DFT results

Formula, Space group, Case, Method, Result, observed
aluminium nitride (AlN), -, -, HSE06, theoretical direct band gap 5.63 eV, "band gap 6.2 eV (wurtzite, 298 K)"
stannite Cu2CdSiTe4, I-42m, -, HSE06, theoretical direct band gap 1.32 eV; ρ_calc 5.72 g cm⁻³; E_hull (compound itself excluded from the hull) -12 meV per atom, "density 5.86 g/cm³ (stannite, 300 K, X-ray)"
HfTaBeSi, P21/m, -, r2SCAN, bulk modulus 179 GPa, -
V3O5, P2/c, -, HSE06, theoretical direct band gap 2.03 eV; ρ_calc 4.73 g cm⁻³; E_hull (compound itself excluded from the hull) -8 meV per atom, "optical gap 0.62 eV (298 K), density 4.72 g/cm³ (low-temperature phase, 298 K, calculated from X-ray cell)"
Zr2NiAl3(01-12) slab, R-3m, -, r2SCAN, γ_surf 2.02 J/m^2, -
K3Ca2SbO6(001) slab, C2/m, -, r2SCAN, γ_surf 0.75 J/m^2, -
CaNbO3(001) slab, Pnma, -, PBEsol, γ_surf 1.29 J/m^2, -
LiFe4Ni15, P4/mmm, -, r2SCAN with spin-orbit coupling in second variation, r2SCAN orbital moment on the atom with the largest magnetic moment 0.044 μB, -
MgTeF6, R-3, -, AFQMC on the volume (with the RPA's size correction), equilibrium volume V_0 from auxiliary-field QMC 14.42 Å³/atom; volume correction ΔV/V from AFQMC 0.7 %, -
Co2Ni5, C2/m, -, r2SCAN, bulk modulus 220 GPa, -
SrIr2O6, P-31m, -, HSE06, theoretical VBM–CBM gap 1.35 eV, -
strontium orthoplumbate (Sr2PbO4), Pbam, (101) slab, r2SCAN+rVV10, γ_surf 1.01 J/m^2, -
Mn5Ga2Al, I4/mmm, -, r2SCAN, E_f -0.20 eV/atom, -
Zn4O3S, I-42m, -, r2SCAN, ρ_calc 5.27 g cm⁻³; E_hull (compound itself excluded from the hull) 67 meV per atom; cohesion energy 3.55 eV/atom, -
Ba3SiS5, Pnma, -, diffusion Monte Carlo on cohesion (with LDA's fixed nodes), diffusion Monte Carlo cohesive energy 4.85 eV/atom, -
GeV3O9, P4/ncc, -, r2SCAN+U, max. atomic moment 0.67 μB; saturation magnetization 0.00 T; energetic preference for ferromagnetism over the lowest-lying alternative ordering -2 meV per magnetic atom, -
Hf3Mn2Ga6, Pmmn, -, r2SCAN, max. atomic moment 3.32 μB; saturation magnetization 0.00 T; absolute spin polarisation at the Fermi level 0.00 %; energetic preference for ferromagnetism over the lowest-lying alternative ordering -40 meV per magnetic atom, -
Na2SnBr4, Cmmm, -, r2SCAN+rVV10, bulk modulus 17 GPa, -
Mg5Se4S, R-3m, -, HSE06, theoretical VBM–CBM gap 2.72 eV, -
diindium trisulfide (In2S3), Imm2, -, AFQMC on the volume (with the RPA's size correction and r2SCAN+rVV10's curve), bulk modulus K calculated with AFQMC 28.9 GPa; equilibrium volume V_0 from auxiliary-field QMC 25.61 Å³/atom, "In2S3 (I41/amd): bulk modulus 63 GPa (powder, high-pressure X-ray diffraction); In2S3 (R-3c): volume 21.83 Å³/atom (diffraction)"
SrPd2In(0001) slab, P63/mmc, -, r2SCAN, electron work function 2.08 eV, -
ceria (ceric oxide), -, (111) slab, r2SCAN, γ_surf 0.86 J/m^2, "CeO2 (Fm-3m): mean surface energy 1.16 J/m² (surface enthalpy, anhydrous surface, averaged over facets, calorimetry on nanoparticles)"
BeB2C2, Pmmn, -, r2SCAN+rVV10, bulk modulus 204 GPa, -
ZnInPSe, R3m, -, r2SCAN+rVV10, bulk modulus 68 GPa, -